crystal; symmetry; system; theory; atomic volume [A^3/atom]; measured
Ni2ZrSi2; No. 139; -0.75% uniaxial deformation along [001]; MS1; 13.5; unstrained Ni2ZrSi2 (I4/mmm): volume = 13.61 Å³/atom (diffraction)
AuSr2P; No. 225; -; WC; 25.4; -